orthorhombic PdPt2S3 in Cmc2_1; PBE; DOS within ~0.4 eV of EF: 0.564 states/eV per atom
monoclinic NiWO4 in P2/c; PBEsol; a-axis length: 4.530 Å; unit-cell edge length b: 5.627 Å; length of lattice vector c: 4.893 Å; ρ: 8.162 g/cm3; ⟨dNN⟩: 1.877 Å; β (conventional cell): 90.14 °; vs measured: a = 4.599, b = 5.661, c = 4.907 Å (powder, on the paper's own axes)
monoclinic WMoS2Se2 in Pm; GFN1-xTB (tight binding) (remark: without LO-TO splitting); top zone-centre optical mode: 394 cm⁻¹
Zr4CBi4 in I4/mmm; HSE06+D3(BJ); computed band-gap energy: 0.00 eV
CoNi3Si8 in Cmmm, +1.6% uniaxial strain along [010]; PBEsol; DOS within ~0.4 eV of EF: 0.197 states/eV per atom; strain energy: 1.485 meV atom⁻¹; uniaxial normal stress (compression negative): 2.203 GPa
trigonal Cs3Sb2Br9 in P-3m1, +2% uniaxial strain along [1-100]; PBE (remark: without LO-TO splitting); top zone-centre optical mode: 197 cm⁻¹; vs measured: unstrained Cs3Sb2Br9 (trigonal layered halide perovskite, P-3m1): highest zone-centre phonon 210.9 cm⁻¹ (powder, Raman scattering)
monoclinic Zn7SeSTe5 in Cm; WC; computed band-gap energy: 1.12 eV
CdCr2S4 thiospinel, AFM stacking of FM (001) layers; r2SCAN; largest atomic spin magnetic moment: 2.732 Bohr magnetons; total energy with respect to the ferromagnetically initialized calculation: 48.23 meV per Cr atom; vs measured: CdCr2S4 (normal cubic spinel, Fd-3m): ordered moment 3 μB (single crystal, for Cr, 2 K, SQUID magnetometry)
TlVO2F2 in P21; PBE+U; magnetization M: 0.00 μB/atom
hexagonal MnSe in P6_3/mmc; r2SCAN (remark: not the ground state; doubtful: it includes the strain energy of another functional's geometry); E_f: -0.70 eV/atom; vs measured: MnSe (Fm-3m): formation enthalpy -156 kJ/mol, or -0.811 eV per atom (give or take 0.054, at 298 K, by Knudsen effusion)
rock-salt PbTe, +2.4% biaxial (111) strain at constant perpendicular cell length; LDA; lowest Γ-point phonon frequency excluding acoustic modes (imaginary reported as negative): 15.49 cm⁻¹
trigonal LaLuO3 in P-3m1; PBEsol; ρ: 8.431 g/cm3; ⟨dNN⟩: 2.302 Å; a-axis length: 3.744 Å; length of lattice vector c: 11.74 Å; average distance from the Lu site to its 4 nearest neighbors: 2.215 Å
PbTiO2S in P4mm, at 20 GPa; PBE; change in cell volume: -18.26 %
trigonal Cd2Zn2S3Se in P3m1, uniaxial strain ∥ [1-100]: +2.4%; Stillinger-Weber (force field); V/N: 23.1 Å3/atom
Ga3AlAsP2Sb in Pm; PET-OMat-S (machine-learned potential); V/N: 23.6 Å3/atom
rhombohedral CuTiO2 in R3m; PBEsol; V/N: 9.9 Å3/atom
monoclinic ordered Ge1.5Si1.5N4 in C2; PET-OMat-S (machine-learned potential); V/N: 10.7 Å3/atom
NbMoS4, sheet, +0.75% uniaxial strain in its plane, at right angles to a shortest lattice vector; r2SCAN; electron work function: 6.17 eV
orthorhombic Ta2WMoP4 in Pmm2, uniaxial strain ∥ [100]: +0.5%; PBEsol; computed band-gap energy: 0.00 eV
BiSI in Pnma, on the lattice of BiSBr; PBE+D3(BJ); computed band-gap energy: 1.64 eV; vs measured: unstrained BiSI (Pnma): band gap 1.59 eV
monoclinic Hf3ZrS7Se in Cm; PET-OMat-S+D3(BJ) (machine-learned potential); lowest Γ-point phonon frequency excluding acoustic modes (imaginary reported as negative): 27.08 cm⁻¹
rhombohedral MnSnSe3 in R3, ferromagnetic; r2SCAN; magnetization M: 0.77 μB/atom
orthorhombic ordered TaGa0.5Al0.5 in Pmmm; SevenNet-0 (machine-learned potential) (remark: doubtful: it relaxed to a cell whose proportions differ from the given one's by over 8%); shear modulus (VRH average): 28.78 GPa; Hill-averaged Young's modulus: 81.37 GPa; Hill-averaged Poisson ratio: 0.413; polycrystalline longitudinal elastic wave velocity vl: 4.121 km/s; S-wave velocity of the polycrystalline material: 1.583 km/s; ΘD (elastic): 209.6 K
2H-WSSe, +1% isotropic strain within the (0001) plane; r2SCAN; hole effective mass mh* harmonically averaged over directions: 0.637 m_e